MoPb₂ (P6₂22, hexagonal) by LDA -> bulk modulus 113 GPa
BAl₃Sb₄ (P-4m2, tetragonal) by PET-MAD-S 1.6 (machine-learned potential) -> bulk modulus 59 GPa
RuCuAl₂ (P4/mmm, tetragonal) by PBE -> bulk modulus 156 GPa
GeCPb₆ (Cm, monoclinic) by PET-OMat-S (machine-learned potential) -> bulk modulus 31 GPa
FePtAuNi (Pmmm, orthorhombic) by EAM (force field) (remark: not the ground state) -> bulk modulus 181 GPa
antifluorite Mg₂Si by AM05 -> bulk modulus 58 GPa; vs measured: bulk modulus 55 GPa
TiSiC₂ (P6₃mc, hexagonal) by PET-OMAD-S (machine-learned potential) -> bulk modulus 181 GPa
Ba₂OsInO₆ (Fm-3m, cubic) by r2SCAN (remark: not the ground state) -> bulk modulus 161 GPa
Hf₄Sn₃ (P6/mmm, hexagonal) by PET-OMat-S (machine-learned potential) -> bulk modulus 108 GPa
SnTiO2S (P4/mmm) by SevenNet-0 (machine-learned potential) -> bulk modulus 116 GPa
omega-phase Zr by CHGNet 0.3.0 (machine-learned potential) -> bulk modulus 96 GPa; vs measured: bulk modulus 104 GPa (ultrasonic interferometry at 6.9-10.9 GPa)
Au₆CdZrSe₆ (R3, rhombohedral) by PBE -> bulk modulus 22 GPa
Heusler LiAg₂Sn by PET-OMat-S (machine-learned potential) -> bulk modulus 59 GPa
BaSrGe2O6 (P4/mmm) by rigid-ion Morse (force field) -> bulk modulus 194 GPa
ordered Ta₁.₆Nb₀.₄C (C2/m, monoclinic) by PET-OMat-S (machine-learned potential) -> bulk modulus 228 GPa
YIn2AlO6 (R3) by PBEsol -> bulk modulus 163 GPa